{"compound": "IrMn", "space_group": "P4/mmm", "method": "HSE06", "net moment [μB per atom]": 0.06}
{"compound": "TiNbSb", "space_group": "I4mm", "method": "PET-OMat-S (machine-learned potential)", "remark": "without LO-TO splitting", "top optical phonon [cm⁻¹]": 228}
{"compound": "Zn₂Si₂PSb₂As", "space_group": "C2, monoclinic", "system": "(001) in-plane biaxial strain of +1.5%", "method": "HSE06", "computed smallest direct gap [eV]": 0.989, "energy relative to the unstrained cell [meV/atom]": 4.081, "mean in-plane stress, positive in tension [GPa]": 1.897}
{"compound": "Li₂HSbS₄", "space_group": "P1, triclinic", "method": "LDA", "remark": "doubtful", "mean electron mass [electron masses]": 0.52}
{"compound": "In₂Au₄Sr", "space_group": "I4/mmm, tetragonal", "method": "PET-MAD-S 1.6 (machine-learned potential)", "shear modulus (Hill average) [GPa]": 14.30, "Young's modulus (Hill average) [GPa]": 40.30, "elastic constant C11 [GPa]": 120.7, "elastic constant C12 [GPa]": 68.28, "elastic constant C13 [GPa]": 44.43, "elastic constant C33 [GPa]": 111.2}
{"compound": "Si₃H₁₂AlN", "space_group": "R3m, rhombohedral", "method": "r2SCAN+rVV10", "remark": "doubtful", "hole mass (harmonic mean over directions) [m_e]": 2.394}
{"compound": "MgSbTe2Cl", "space_group": "C2/m", "method": "mBEEF", "remark": "doubtful", "mean electron mass [electron masses]": 0.29}
{"compound": "Ag₃Ni₂", "space_group": "I4/mmm, tetragonal", "method": "r2SCAN", "density of states within about 0.2 eV of the Fermi level [states/eV per atom]": 0.638, "spin polarisation near the Fermi level [%]": -57.14, "shear modulus (Hill average) [GPa]": 33.25, "Young's modulus (Hill average) [GPa]": 91.76, "largest spin moment on one atom [μB]": 0.666, "Poisson's ratio (Hill average)": 0.380}
{"compound": "HgBeGe₂P₄", "space_group": "Aem2, orthorhombic", "method": "r2SCAN", "remark": "doubtful", "mean electron mass [electron masses]": 0.28}
{"compound": "PbZnSeTe", "space_group": "P3m1, trigonal", "method": "HSE06", "mean electron mass [electron masses]": 0.44}
{"compound": "YTlSeTe", "space_group": "P-6m2", "method": "PET-OMat-S (machine-learned potential)", "bulk modulus [GPa]": 34}
{"compound": "Al₂Ti", "space_group": "I4₁/amd, tetragonal", "system": "(100) in-plane biaxial strain of -2.4%", "experiment": "unstrained Al2Ti (Cmmm): volume = 16.09 Å³/atom (diffraction)", "method": "EAM (force field)", "volume [Å³ per atom]": 16.2}
{"compound": "BaNbSbO6", "space_group": "P312", "method": "MS2", "energy of formation [eV per atom]": -2.43}
{"compound": "Na₂Ge₂Se₅", "space_group": "P2₁/c, monoclinic", "method": "vdW-DF-C09", "computed band gap [eV]": 1.34}
{"compound": "SnMoSe4", "space_group": "Cm", "system": "at 8 GPa", "method": "LDA", "volume [Å³ per atom]": 19.4}
{"compound": "C4H6O2Te2", "space_group": "P-1", "method": "rVV10", "energy of formation [eV per atom]": -0.32}
{"compound": "NbAg₂CuS₃Te", "space_group": "Cc, monoclinic", "method": "HSE06", "computed band gap [eV]": 2.21}
{"compound": "theta-Al₂O₃", "system": "uniaxial strain ∥ [100]: +2.4%", "method": "MACE-MPA-0 (machine-learned potential)", "energy relative to the unstrained cell [meV/atom]": 3.276, "uniaxial stress, positive in tension [GPa]": 4.559}
{"compound": "Al₄IrRh₃", "space_group": "P4/mmm, tetragonal", "system": "under 2.5 GPa pressure", "method": "HSE12s", "density of states within about 0.2 eV of the Fermi level [states/eV per atom]": 0.161}
{"compound": "Ti3Mo5", "space_group": "Cmmm", "method": "r2SCAN", "density of states within about 0.2 eV of the Fermi level [states/eV per atom]": 1.267}
{"compound": "Pt₃RhLa₂Ge₄", "space_group": "P-4m2, tetragonal", "system": "same cell size and shape as La₂RhPt₃Si₄", "method": "r2SCAN", "computed band gap [eV]": 0.00}
{"compound": "PtNi₂Ti", "space_group": "P4/mmm, tetragonal", "system": "(001) in-plane biaxial strain of +3%", "method": "r2SCAN", "strain normal to the (001) plane [%]": -3.202}
{"compound": "PtCo3Pd", "space_group": "Imm2", "system": "on the lattice of FeCo3Pd", "method": "SCAN+rVV10", "density of states within about 0.2 eV of the Fermi level [states/eV per atom]": 0.777, "spin polarisation near the Fermi level [%]": -64.82, "largest spin moment on one atom [μB]": 2.022}
{"compound": "Lu₂AsTe", "space_group": "P3m1, trigonal", "method": "r2SCAN+SOC", "remark": "doubtful: it includes the strain energy of another functional's geometry", "energy relative to the P63/mmc order [meV/atom]": 53.32}